## perovskite LaLuO3, under biaxial strain of +1% in the (001) plane
DFT (PBEsol) results
static relative permittivity: 35
experiment: unstrained LaLuO3 (perovskite, Pnma): static permittivity = 22 (single crystal)

## SrIn2O4 (space group P21/m)
DFT (PBEsol) results
static relative permittivity: 13
experiment: SrIn2O4 (Pnma): static permittivity = 11.2 (polycrystal, infrared reflectivity)